* TiReSi (space group P-62m), +1% uniaxial strain along [0001]: DFT (PBE) electronic DOS in a window of about ±0.2 eV centered on the Fermi energy 0.253 states/eV per atom, E_strain 1.157 meV/atom, uniaxial stress (tension positive) 2.540 GPa
* CoPtAl2 (space group Fm-3m): DFT (PBE) elastic Debye temperature θ_D 398.5 K
* hP12-WB2 (space group P63/mmc), -0.8% biaxial strain in the (10-10) plane: DFT-LDA cell volume per atom 8.8 Å3/atom; vs measured: unstrained WB2 (P63/mmc): volume = 8.91 Å³/atom (diffraction)
* Fe8Co7Ni (space group P4/mmm): DFT (PBE) length of lattice vector a 2.847 Å, lattice parameter c 22.65 Å, mass per unit volume 8.307 g cm⁻³, average nearest-neighbor distance 2.458 Å
* Cs3Fe2F9 (space group P63/mmc): r2SCAN meta-GGA largest on-site spin moment 4.240 μB
* AgHgAsTe3 (space group Cc): r2SCAN+D3(BJ) electron effective mass m* 0.34 mₑ
* CoCu2Al (space group Immm): PET-OMat-S (machine-learned potential) lowest ω_opt(Γ) (< 0 if imaginary) -39.05 cm⁻¹
* MgZnO2 (space group R-3m): RPBE cell volume per atom 10.3 Å3/atom
* Ni2H (space group R-3m): DFT-LDA net magnetization 0.12 μB/atom
* LiCo6P4 (space group P-6m2), -1% biaxial strain in the (11-20) plane: PET-OMAD-S (machine-learned potential) E_strain 2.508 meV/atom, mean in-plane normal stress in the tension-positive convention -3.820 GPa
* BaSr3Si4N8 (space group Cm), +3% biaxial strain in the (001) plane: CHGNet 0.3.0 (machine-learned potential) E_strain 11.87 meV/atom, mean in-plane normal stress in the tension-positive convention 4.059 GPa
* MgSnN2 (space group P3m1), on the lattice of MgGeN2: HSE06 hybrid DFT calculated minimum direct energy gap 1.530 eV; vs measured: unstrained MgSnN2 (alloy, Fm-3m): band gap = 2.3 eV
* Ti2MnRu (space group P4/mmm): SevenNet-l3i5 (machine-learned potential) G_Hill 31.53 GPa, VRH-averaged elastic modulus E 89.28 GPa, elastic stiffness coefficient c11 236.3 GPa, elastic stiffness coefficient c12 141.7 GPa, elastic stiffness coefficient c13 147.2 GPa, elastic stiffness coefficient c33 248.7 GPa
* SnSi4C2Ge3 (space group Cm), +1% uniaxial strain along [001]: DFT (PBEsol) electronic DOS in a window of about ±0.2 eV centered on the Fermi energy 0.069 states/eV per atom, E_strain 1.163 meV/atom, uniaxial stress (tension positive) 2.192 GPa
* In3PSb2 (space group Imm2), +0.75% uniaxial strain along [100]: MACE-MPA-0 (machine-learned potential) cell volume per atom 32.6 Å3/atom
* HfWN2 (space group P-6m2): MACE-MPA-0 (machine-learned potential) cell volume per atom 10.8 Å3/atom